{"compound": "ordered CrICl0.5Br1.5", "system": "sheet, -0.5% in-plane biaxial strain", "method": "HSE06", "largest spin moment on one atom [μB]": 3.096}
{"compound": "tetragonal KAg2PS4", "space_group": "#121", "method": "PBEsol", "volume [Å³ per atom]": 21.9, "measured": "volume = 22.56 Å³/atom (diffraction)"}
{"compound": "monoclinic ordered ZnSe0.5Te0.5", "space_group": "#3", "method": "PBEsol", "volume [Å³ per atom]": 22.6}
{"compound": "CrTi6C4Al", "space_group": "P-6m2", "method": "PBE", "net magnetic moment [μB per atom]": 0.18}
{"compound": "cubic Ba2PbSnO6", "space_group": "#225", "method": "PBE", "remark": "doubtful", "shear modulus (Hill average) [GPa]": 73.09, "Young's modulus (Hill average) [GPa]": 180.5, "elastic constant C11 [GPa]": 218.9, "elastic constant C12 [GPa]": 60.73, "elastic constant C44 [GPa]": 69.33, "Poisson's ratio (Hill average)": 0.235}
{"compound": "tetragonal MnFeAl2", "space_group": "#123", "method": "PET-OMat-S (machine-learned potential)", "shear modulus (Hill average) [GPa]": 87.76, "Young's modulus (Hill average) [GPa]": 220.7, "elastic constant C11 [GPa]": 242.2, "elastic constant C12 [GPa]": 99.14, "elastic constant C13 [GPa]": 125.3, "elastic constant C33 [GPa]": 186.1}
{"compound": "Ge2InGaTe5", "space_group": "P3m1", "method": "rev-vdW-DF2", "lattice constant a [Å]": 4.189, "lattice constant c [Å]": 16.77, "density [g/cm³]": 6.303, "mean distance to the nearest neighbour [Å]": 2.879}
{"compound": "hexagonal Ta4V2C3N3", "space_group": "#189", "method": "SevenNet-l3i5 (machine-learned potential)", "volume [Å³ per atom]": 10.4}
{"compound": "orthorhombic Ba2V2O7 (barium pyrovanadate)", "space_group": "#63", "method": "PBE+U", "volume [Å³ per atom]": 13.5}
{"compound": "trigonal TiCr3Al2C2", "space_group": "#156", "system": "uniaxial strain ∥ [11-20]: +2%", "method": "PBEsol", "density of states within about 0.2 eV of the Fermi level [states/eV per atom]": 0.605, "energy relative to the unstrained cell [meV/atom]": 4.246, "uniaxial stress, positive in tension [GPa]": 5.959}
{"compound": "Hf2ZrTiS8", "space_group": "P2/m", "method": "GW (G0W0 from PBE)", "calculated smallest direct gap [eV]": 1.438}
{"compound": "hexagonal ordered In0.5Ga0.5Te", "space_group": "#187", "system": "(0001) biaxial strain, ε = +0.8%", "method": "PBE+D3(BJ)", "strain normal to the (0001) plane [%]": -0.460}